DFT results

Compound; Space group; Case; Theory; Remark; Result; lab value
CaSiTeO₆; No. 188; -; AM05; -; calculated band-gap energy 3.34 eV; -
Sc₄Cu₃; No. 166; -; SevenNet-l3i5 (machine-learned potential); without LO-TO splitting; top zone-centre optical mode 234 cm-1; -
NaAgHgSiTe₄; No. 82; -; DFT-HSE06; -; lowest zone-center optical phonon frequency (negative if imaginary) 17.60 cm-1; -
Ga₆N₂P₂SbAs; No. 1; -; PET-MAD-S 1.6 (machine-learned potential); -; lowest zone-center optical phonon frequency (negative if imaginary) 71.59 cm-1; -
MgIn₂; No. 155; -; DFT-PBEsol; doubtful; electronic density of states near the Fermi level (within about 0.2 eV) 0.388 states/eV per atom; -
ordered Si₀.₅Ge₀.₅O₂; No. 20; -; DFT-HSE06; -; calculated band-gap energy 6.34 eV; -
AuCu; No. 141; -; MACE-MPA-0 (machine-learned potential); -; volume 15.3 Å³/atom; AuCu (P4/mmm): volume 14.39 Å³/atom (diffraction)
MgZr₃N; No. 47; -; DFT (LDA); -; electronic density of states near the Fermi level (within about 0.2 eV) 0.592 states/eV per atom; -
MgV2O5; Cmcm; -; r2SCAN+rVV10; doubtful: it includes the strain energy of another functional's geometry; E_form -2.75 eV/atom; -
Cu₃Sn; No. 194; ε_biax = -1% in the (0001) plane; DFT (LDA); doubtful; "electronic density of states near the Fermi level (within about 0.2 eV) 0.280 states/eV per atom; strain energy 1.800 meV per atom"; -
PtSnS₂Te₂; No. 156; -; HSE06+D3(BJ); -; E_form -0.48 eV/atom; -
Mg₅Ga; No. 155; -; DFT-r2SCAN; -; "phonon resistivity ρph perpendicular to c at T = 300 K 12.77 μΩ·cm; phonon contribution to the c-axis resistivity at 300 K 9.681 μΩ·cm; electron-phonon coupling strength λ 0.416; electronic mean free path ℓ at 300 K 11.42 nm"; -
Mg4SSe3; Pm-3m; -; PET-OMAD-S (machine-learned potential); -; "mean κ_lat (T = 300 K) 9.302 W/m·K; κl,avg (300 K, no isotope scattering) 9.487 W/m·K"; -
HfSi₂Ge₃N₈; No. 12; -; DFT-PBEsol; doubtful; static dielectric constant κ 23.4; -
Lu₄S₄TeSe; No. 12; cell parameters taken from Y₄S₄TeSe; DFT-r2SCAN; without LO-TO splitting; top zone-centre optical mode 305 cm-1; -
NaLuRuH₆; No. 216; [110], [001] shear strain component = +2.25%; DFT-r2SCAN; without LO-TO splitting; top zone-centre optical mode 1918 cm-1; -